[PET-OMAD-S (machine-learned potential)] La2BiO2 in I4/mmm, +1.12% shear strain between [001] and [100] (remark: without LO-TO splitting): ω_max(Γ) = 449 cm⁻¹
[r2SCAN] BaCuBSe₃ in C2/m, at 6 GPa (remark: without LO-TO splitting): ω_max(Γ) = 756 cm⁻¹
[PET-OMAD-S (machine-learned potential)] Ca₂Nb₂O₇ (calcium pyroniobate) in C2/m (remark: without LO-TO splitting): ω_max(Γ) = 856 cm⁻¹
[HSE06] Hf₂Sn in Cmmm, +2% biaxial strain in (100), no Poisson relaxation (remark: without LO-TO splitting): ω_max(Γ) = 165 cm⁻¹
[SevenNet-l3i5 (machine-learned potential)] SrCdIn2Ge in I4mm (remark: doubtful: it relaxed to a cell whose proportions differ from the given one's by over 8%; without LO-TO splitting): ω_max(Γ) = 157 cm⁻¹
[PET-MAD-S 1.6 (machine-learned potential)] SrThI6 in R-3 (remark: without LO-TO splitting): ω_max(Γ) = 138 cm⁻¹
[PBEsol] Cu₃ZnGa₂ in P4/mmm (remark: without LO-TO splitting): ω_max(Γ) = 196 cm⁻¹
[AM05] HgHfF₆ in R3̄ (remark: doubtful: it relaxed to a cell whose proportions differ from the given one's by over 8%; without LO-TO splitting): ω_max(Γ) = 613 cm⁻¹
[HSE06] TaCu₃ in Pm3̄m (remark: without LO-TO splitting): ω_max(Γ) = 147 cm⁻¹
[SevenNet-0 (machine-learned potential)] TaIr₅ in Cmmm, +1.5% biaxial strain in (001), no Poisson relaxation (remark: without LO-TO splitting): ω_max(Γ) = 138 cm⁻¹
[HSE06] Sr₄Cd in Pm3̄m (remark: without LO-TO splitting): ω_max(Γ) = 140 cm⁻¹
[rVV10] XeF₂ (xenon(II) fluoride) in I4/mmm, at 4 GPa (remark: without LO-TO splitting): ω_max(Γ) = 463 cm⁻¹
[PET-OMAD-S (machine-learned potential)] HfSb₂ (hafnium diantimonide) in P4/nmm, sheared by +2.25% between the [110] and [001] axes (remark: without LO-TO splitting): ω_max(Γ) = 204 cm⁻¹
[r2SCAN] NaAsS₂ in C2/c (remark: without LO-TO splitting): ω_max(Γ) = 371 cm⁻¹
[LDA] ordered GeSe₀.₅Te₀.₅ in R3m (remark: without LO-TO splitting): ω_max(Γ) = 211 cm⁻¹
[r²SCAN+D3(BJ)] CsNO₃ (caesium nitrate) in Pmmn, biaxial ε_∥ = +2%, (100) plane (remark: without LO-TO splitting): ω_max(Γ) = 1411 cm⁻¹
[PBEsol] SrO₂ (strontium dioxide) in Immm, uniaxial [100] strain of -1% (remark: without LO-TO splitting): ω_max(Γ) = 897 cm⁻¹; vs experiment: unstrained SrO2 (I4/mmm): highest zone-centre phonon = 865 cm⁻¹ (powder, Raman)
[PET-MAD-S 1.6 (machine-learned potential)] RuAl₂ in Fddd, biaxial ε_∥ = -1%, (001) plane (remark: without LO-TO splitting): ω_max(Γ) = 470 cm⁻¹
[PET-OMat-S+D3(BJ) (machine-learned potential)] GeBiTe₃ in R3̄ (remark: without LO-TO splitting): ω_max(Γ) = 276 cm⁻¹
[HSE06] InVSe2 in P-6m2, +2.25% shear strain between [0001] and [1-100] (remark: without LO-TO splitting): ω_max(Γ) = 400 cm⁻¹
[PBEsol] Cu₄ZrS₄ in I4̄2m, +1.6% biaxial strain in (110), no Poisson relaxation (remark: without LO-TO splitting): ω_max(Γ) = 419 cm⁻¹
[MACE-MPA-0 (machine-learned potential)] MoAs2 in C2/m, +1.5% uniaxial strain along [001] (remark: without LO-TO splitting): ω_max(Γ) = 252 cm⁻¹
[PBEsol] W₄Nb₃Mo in Cm, biaxial ε_∥ = +1.5%, (001) plane (remark: without LO-TO splitting): ω_max(Γ) = 270 cm⁻¹
[HSE06+D3] Sb₂S₂Se in R3̄m (remark: without LO-TO splitting): ω_max(Γ) = 291 cm⁻¹
[HSE06] W2SO5 in P4mm, +1.5% biaxial strain in the (110) plane (remark: without LO-TO splitting): ω_max(Γ) = 1077 cm⁻¹
[PBEsol] TiNbTa4 in F-43m (remark: without LO-TO splitting): ω_max(Γ) = 270 cm⁻¹
[HSE06] TiNbRu₂ in P4/mmm, sheared by +2.4% between the [100] and [001] axes (remark: without LO-TO splitting): ω_max(Γ) = 267 cm⁻¹
[HSE06] MgHfAg₄ in Cmmm, at 3 GPa (remark: without LO-TO splitting): ω_max(Γ) = 239 cm⁻¹
[PBEsol] Sr₂AlAsO₆ in Fm3̄m, uniaxial [111] strain of +2%, laterally clamped (remark: without LO-TO splitting): ω_max(Γ) = 765 cm⁻¹
[PBEsol] Ni2Cu3 in P-3m1 (remark: without LO-TO splitting): ω_max(Γ) = 306 cm⁻¹
[r2SCAN] CsRbK₂MgAs₂ in R3m (remark: without LO-TO splitting): ω_max(Γ) = 416 cm⁻¹
[PET-OMAD-S (machine-learned potential)] WVGeSi3 in Cm (remark: without LO-TO splitting): ω_max(Γ) = 402 cm⁻¹